PBEsol run on AuPtTi2 (#65) finished: volume = 15.5 A^3/atom
PBEsol run on Pb4SSe2Te (Pmm2) finished: volume = 29.2 A^3/atom
HISS run on Pt5Mn (#65), biaxially strained by +2% in the (010) plane (remark: doubtful) finished: volume = 15.3 A^3/atom
HSE06 run on Ba2As (#139), biaxially strained by -1.5% in the (100) plane finished: volume = 37.4 A^3/atom [experimental value: unstrained Ba2As (I4/mmm): volume 38.07 Å³/atom (diffraction)]